Calculated properties

LaCuPb (space group P6$_{3}$mc)
functional: DFT-PBEsol
volumetric mass density: 9.288 g/cm3
average nearest-neighbor distance: 2.872 Å
a-axis lattice constant: 4.678 Å
lattice constant c: 7.729 Å
mean Cu-site bond distance (CN = 7): 2.967 Å

NaZnAs (space group P-6m2)
functional: MACE-MPA-0 (machine-learned potential)
E$_{form}$: -0.4 eV per atom

luzonite-type In3GaAs4 (space group P-43m)
functional: LC-ωPBE
theoretical band gap E$_{g}$: 4.7 eV
experiment: In3GaAs4 (alloy, F-43m): band gap = 0.57 eV (13 K, photoluminescence)

RbTe (space group Pbam)
functional: SCAN+rVV10
E$_{form}$: -1.0 eV per atom

Al3BP4 (space group R3m)
functional: PBE0
theoretical smallest direct gap: 2.779 eV

CsRbK2ZnSb2 (space group R3m)
functional: DFT-r2SCAN
conduction-band effective mass: 0.27 m_0

WAs$_{2}$ (space group P-6m2)
functional: DFT-HSE06
elastic stiffness c44: 66.97 GPa
isotropic Poisson ratio (VRH): 0.277
isotropic aggregate V$_{P}$: 4.705 km/s
v$_{t}$ (polycrystal): 2.612 km/s
Debye temperature from elastic constants: 325.7 K

CuZrGe (space group I4/mmm), on the lattice of CuTiGe
functional: DFT-PBEsol
intrinsic resistivity at 300 K: 9 μΩ-cm

CuHf$_{3}$N$_{4}$ (space group Pm-3m)
functional: DFT-PBEsol
E$_{form}$: -1.5 eV per atom

Ti$_{2}$NbIr (space group P4$_{2}$/mmc)
functional: DFT-HSE06
theoretical band gap E$_{g}$: 0.0 eV

TaNb$_{2}$Mn$_{3}$ (space group P4/mmm)
functional: DFT-HSE06
E$_{form}$: 0.5 eV per atom

Ti$_{3}$Sn$_{2}$S$_{5}$Se$_{5}$ (space group P3m1), under 8 GPa
functional: HSE06+D3(BJ)
average DOS within approximately ±0.4 eV of the Fermi level: 0.132 states/eV per atom